Calculated properties

Crystal & Space group & Case & measured & Method & V/N [Å³/atom] \\
\hline
Ag2 Cu1 Sb1 Te4 & Cmmm & - & - & HSE12 & 25.0 \\
Gd1 Ir1 Si3 & I4mm & - & - & optB86b-vdW+U & 17.3 \\
Fe1 Ge2 La1 Mn1 & I-4m2 & - & - & HSE03 & 19.8 \\
C4 Si2 V1 W1 & P3m1 & - & - & SG4 & 11.0 \\
Cu1 Hf1 Ta1 & P4/nmm & - & - & DFT (r2SCAN) & 17.4 \\
H2 K2 Pd1 & I4/mmm & - & - & DFT-PBEsol & 19.9 \\
RbCdP & P63/mmc & - & - & vdW-DF3-opt1 & 29.2 \\
Ge1 Mg1 Te2 & R-3m & - & - & WC & 26.0 \\
AlB2-type TaB2 & - & -1.2% biaxial strain in the (10-10) plane & unstrained TaB2 (P6/mmm): volume 8.81 Å³/atom (diffraction) & hybrid DFT (HSE06) & 8.9 \\
Al1 Ga1 S2 Se1 & Cm & +1% biaxial strain in the (100) plane & - & DFT (r2SCAN) & 23.5 \\
ordered GaSe0.75S0.25 & P6_3mc & -2.4% biaxial strain in the (0001) plane & - & HSE06+D3(BJ) & 22.1 \\
ordered Mo0.25W0.75O3 & P4 & - & - & r²SCAN+rVV10 & 13.3 \\
Ga & Cmcm & at 3 GPa & Ga (Cmcm) at ambient pressure: volume 18.68 Å³/atom (257 K, diffraction) & PET-OMat-S (machine-learned potential) & 18.1 \\
Al3 Cu2 Sc2 Zn1 Zr1 & Amm2 & - & - & PET-OMat-S (machine-learned potential) & 17.1 \\
Ag1 Al4 Pt2 Rh1 & P4mm & - & - & PET-OMat-S (machine-learned potential) & 14.9 \\
ordered KI0.25Cl0.25Br0.5 & I-4 & - & - & DFT-PBEsol & 49.4 \\
ordered Sn1.5Si1.5Pb & Amm2 & - & - & MACE-MPA-0 (machine-learned potential) & 30.8 \\
La2Cu4Zn3Hg & C222 & - & - & DFT-PBEsol & 18.3 \\
BN & F-43m & +2.4% uniaxial strain along [001] & unstrained BN (F-43m): volume 5.91 Å³/atom (diffraction) & PBEsol+D3 & 6.0 \\
Cd1 Pb4 Se5 & R-3m & - & - & GFN1-xTB (tight binding) & 25.8 \\
Mo1 Pd1 & Pmma & - & - & rMS-RPBEl & 14.9 \\
C1 Hf1 Nb1 Sn1 & P-3m1 & - & - & optB88-vdW & 16.9 \\
MgIr2Sn2 & P-3m1 & +1.5% biaxial strain in the (11-20) plane & - & OFR2 & 18.9 \\
As1 La2 Nb1 O8 & I-4m2 & - & - & MACE-MPA-0+D3(BJ) (machine-learned potential) & 15.9 \\
ordered In0.5Ga0.5P0.5As0.5 & Pmn2_1 & - & - & DFT-PBEsol & 23.9 \\
BaCu2Al & R-3m & - & - & MS2 & 22.5 \\
ordered Sn0.5Ge0.5Se & Cm & - & - & DFT-PBEsol & 23.9 \\
Cd1 Cu2 S4 Ti1 & I-42m & - & - & hybrid DFT (HSE06) & 20.4 \\
Ta2TiN3 & Amm2 & - & - & SevenNet-0 (machine-learned potential) & 10.7 \\
Rh1 Ti5 & P4/mmm & - & - & PET-OMAD-S (machine-learned potential) & 15.8 \\
HgSiS & Pmn21 & - & - & DFT (r2SCAN) & 23.5 \\
Al1 Te1 & R-3m & +1.5% biaxial strain in the (0001) plane & - & rev-vdW-DF2 & 32.2 \\